Calculated properties

[PBEsol] WRh (Pmma): cell volume per atom = 14.4 Å^3/atom
[PBEsol] GaAl4N2As3 (I-4m2) (remark: without LO-TO splitting): highest-frequency Γ mode without LO–TO splitting = 513 cm^-1
[r2SCAN] Nb2SnO6 (C2/c): calculated density = 5.673 g/cm³, average nearest-neighbor distance ⟨dNN⟩ = 1.911 Å, lattice parameter a = 17.18 Å, cell length b = 4.889 Å, unit cell dimension c = 5.586 Å, lattice angle β of the conventional cell = 91.40 ° [lab value: Nb2SnO6 (C2/c): a = 17.12 Å (film, 20 nm, X-ray diffraction, on the paper's own axes)]
[MACE-MPA-0 (machine-learned potential)] Ti5Te6Se2 (C2/m): incompressibility = 41 GPa
[vdW-DF2] InAl3P2As2 (R3m): heat of formation = -0.63 eV atom⁻¹
[HSE06] InGa2Al3As6 (P3m1), under uniaxial strain of -0.8% in the [11-20] direction: theoretical Eg = 1.37 eV
[r2SCAN] Ba8Sn3GeP8 (P1): cell volume per atom = 31.6 Å^3/atom
[SevenNet-0 (machine-learned potential)] RuNi2Si2 (I4/mmm): minimum optical phonon frequency ω_min at the Γ point (imaginary modes negative) = -126.1 cm^-1